Simulation summary

We ran WC on C16 Zr2Ni (I4/mcm) (on the lattice of Zr2Si) and found that its calculated energy gap is 0.00 eV. In the lab, unstrained Zr2Ni (I4/mcm) shows a band gap of 0 eV (a metal, no gap). We ran r2SCAN on TiSiC2 (P-4m2) (on the lattice of GeSiC2) and found that its calculated energy gap is 0.94 eV. We ran PBEsol0 on Zn4SeTe3 (P-4m2) and found that its calculated energy gap is 2.51 eV. When SiC (P3m1) (+1.5% biaxial strain in the (0001) plane, other dimensions held) is calculated with GW (G0W0 from PBE), the calculated energy gap is 1.45 eV. In the lab, unstrained SiC (4H, P63mc) shows a band gap of 3.27 eV. When rhombohedral aluminum carbide (R-3m) (+0.5% biaxial strain in the (0001) plane) is calculated with TPSS, the calculated energy gap is 1.29 eV. Measurements on unstrained Al4C3 (R-3m) find a band gap of 3.0 eV (approximate value). When rock-salt magnesium sulfide (Fm-3m) is calculated with PW91, the calculated energy gap is 2.76 eV. We ran r2SCAN on rock-salt lithium chloride (Fm-3m) (-1.5% biaxial strain in the (110) plane) and found that its calculated energy gap is 7.43 eV. Experiment gives unstrained LiCl (rock salt, Fm-3m) a band gap of 9.4 eV (mostly low-temperature values). When InSc2N3 (P3m1) is calculated with PBEsol, the calculated energy gap is 1.68 eV. When half-Heusler ZrPtGe (on the lattice of TiPtGe) is calculated with HSE06, the calculated energy gap is 2.01 eV. When MgGeN2 (magnesium germanium nitride) (R-3m) is calculated with PBE, the calculated energy gap is 2.45 eV. When MgGeN2 (Pna21) is measured, the band gap is 4.28 eV (film, optical transmittance). When RbLiSe (P4/nmm) (on the lattice of RbLiS) is calculated with PBEsol0, the calculated energy gap is 4.52 eV. We ran HSE06 on antifluorite magnesium germanide (Fm-3m) and found that its calculated energy gap is 0.54 eV. When it is measured, the band gap is 0.54 eV (antifluorite, 298 K). We ran HSEsol on CaPbTe2 (P4/mmm) and found that its calculated energy gap is 1.37 eV. We ran HSEsol on 4H-zinc sulfide (P6_3mc) (started as P63mc) and found that its calculated energy gap is 3.37 eV. In experiments on it, the band gap is 3.85 eV (4H). We ran WC on LiBC (lithium borocarbide) (P6_3/mmc) (+1% uniaxial strain along [1-100]) and found that its calculated energy gap is 0.81 eV. When InAl2P2As (I-4m2) (+3% biaxial strain in the (001) plane) is calculated with revTPSS, the calculated energy gap is 1.43 eV. When CuAu-ordered GaP0.5As0.5 is calculated with r2SCAN, the calculated energy gap is 1.55 eV. When GaP0.5As0.5 (alloy, F-43m) is measured, the band gap is 2.0 eV (300 K). We ran HSE06 on ordered Sc0.5In0.5N (P3m1) (+3.6% biaxial strain in the (0001) plane) and found that its calculated energy gap is 1.58 eV. When B1 scandium monosulfide (at 2.5 GPa) is calculated with PBEsol, the calculated energy gap is 0.00 eV. Measurements on ScS (Fm-3m) at ambient pressure find a band gap of 0 eV (a metal, no gap). We ran rev-vdW-DF2 on AlB2-type NbB2 (P6/mmm) (-1% uniaxial strain along [0001]) and found that its calculated energy gap is 0.00 eV. Measurements on unstrained NbB2 (AlB2 type, P6/mmm) find a band gap of 0 eV (a metal, no gap). We ran PBE on CuAu-ordered Ga0.5Al0.5N and found that its calculated energy gap is 2.85 eV. When alpha-cristobalite germanium dioxide (P4_12_12) is calculated with HSE06@PBE, the calculated energy gap is 5.30 eV. Measurements on GeO2 (rutile, P42/mnm) find a band gap of 4.6 eV. When MoHfC2 (P-3m1) is calculated with PBEsol, the calculated energy gap is 0.00 eV. We ran LDA on KBa3 (Fm-3m) and found that its calculated energy gap is 0.00 eV.